DFT results

DFT-PBEsol gives BiLa2Te (Cmme) (-0.75% biaxial strain in the (001) plane) an atomic volume of 33.7 A^3/atom.

AM05+U predicts that YNiSb (F-43m) has an atomic volume of 20.1 A^3/atom. When it is measured, the volume is 20.96 Å³/atom (diffraction).

PBEsol+SOC gives CLaO (C2/m) an average electron effective mass of 1.46 mₑ.

PET-OMat-S (machine-learned potential) predicts that C4Cr4Sc (I4/m) (-0.5% uniaxial strain along [110]) has an atomic volume of 10.2 A^3/atom.

DFT-PBEsol predicts that AlCa5Cd4 (P4/mmm) has an atomic volume of 26.4 A^3/atom.

DFT-r2SCAN predicts that O (C2/m) (at 3 GPa) (remark: doubtful) has an average electron effective mass of 1.38 mₑ.

MACE-MPA-0 (machine-learned potential) gives ScMnRuGe2 (I-4m2) an elastic tensor component C44 of 53.40 GPa and a Voigt-Reuss-Hill Poisson ratio ν_VRH of 0.342.

DFT-r2SCAN gives NiSi2Zr (Pmn2_1) an atomic volume of 14.2 A^3/atom.

r2SCAN+D3(BJ)-ATM gives C12H30I4N2 (C2/m) (at 6 GPa) a lowest optical-branch frequency at the BZ center (negative for an imaginary mode) of -33.75 cm-1, a ⟨ε_∞⟩ of 4.062 and a directionally averaged long-wavelength refractive index of 2.015.

rSCAN predicts that InPd5Zr (P4/mmm) has a DOS near E_F (about ±0.2 eV) of 0.198 states/eV per atom.

DFT-HSE06 predicts that C6N6NiZn (Fm-3m) has an a of 10.30 Å, a mass density of 1.701 g/cm3 and a mean nearest-neighbour distance of 1.273 Å.

DFT-HSE06 predicts that Ni3Sb2 (Ibam) (+2% biaxial strain in the (001) plane, other dimensions held) has a calculated VBM–CBM gap of 0.00 eV.